Simulation summary

Compound	Space group	System	Method	Remark	Calculated band gap [eV]	lab value
FeSi-type ruthenium monosilicide	-	-	GW (G0W0@PBE)	doubtful: the step to a band edge, which was taken from another method's bands, may not hold here	0.33	band gap = 0.26 eV (electrical transport)
β-tetraphosphorus pentasulfide	-	3 GPa	PBEsol+D3(BJ)	-	1.86	-
CoC2N2S2	-	two-dimensional structure, +6% in-plane uniaxial strain perpendicular to the shortest lattice vector	r²SCAN	-	0.95	-
h-BN	P63/mmc	-	LDA	-	3.35	band gap = 5.9 eV (hexagonal, direct)
LuAg2In	Fm-3m	-	GGA-PBE	-	0.00	-
hexagonal Mg5In	P-62m, no. 189	biaxially strained by +2.4% in the (0001) plane, cell otherwise fixed	GGA-PBEsol	-	0.00	-
Si3N2O3	Cmc21	-	SCAN	-	3.72	-
trigonal TiO2 (titania)	P3_221, no. 154	using the SnO2 cell parameters	LDA	-	3.55	unstrained TiO2 (anatase, I41/amd): band gap = 3.2 eV (bulk)
hexagonal NaZnCO3F	P-6m2, no. 187	4 GPa	HSE06@PBE	-	4.13	-
rhombohedral Ge7SeTe6	R3, no. 146	-	HSE06@PBE	-	0.79	-
trigonal InGaN2	P3m1, no. 156	-	GW (G0W0@LDA)	-	0.82	In0.5Ga0.5N (alloy, wurtzite, P63mc): band gap = 1.75 eV (film, 295 K, optical absorption)
rhombohedral YC3O6H3	R3m, no. 160	using the NdC3O6H3 cell parameters	r²SCAN	-	4.49	-
tetragonal GeSb2Te4 (GST124)	I-4m2, no. 119	-	rev-vdW-DF2	-	0.00	-
trigonal AlB2N3	P3m1, no. 156	-	r²SCAN	-	4.20	-
trigonal Al3PAs2	P3m1, no. 156	biaxially strained by +1% in the (0001) plane, cell otherwise fixed	PBE0	-	2.86	-
Sr2TiSnO6	Fm-3m	-	GGA-PBE	-	3.21	-
WHfSTe3	P-3m1	on the lattice of WMoSTe3	rev-vdW-DF2	-	0.00	-
tetragonal Sn2Ge2SeS	P4mm, no. 99	-	GGA-PBE	-	0.00	-
BaCaSn2O6	P4/mmm	-	PBE0@PBE	-	4.12	-
orthorhombic Sr2Mn2O5	Pbam, no. 55	AFM stacking of FM (100) layers	LDA+U	-	1.22	-
orthorhombic CsAlH4 (cesium tetrahydroaluminate)	Cmc2_1, no. 36	-	LDA	-	2.47	-
orthorhombic RbScOSe	Pmm2, no. 25	-	r²SCAN	-	0.95	-
cubic lithium sulphide	-	+2.4% biaxial strain parallel to (110)	GW (G0W0@LDA)	-	5.05	-
zinc blende SiGe	-	-	HSEsol	-	1.06	Si0.5Ge0.5 (alloy, amorphous): optical gap = 1.43 eV (film, hydrogenated a-Si,Ge:H, about 50 at.% Ge, magnetron sputtered, Tauc plot)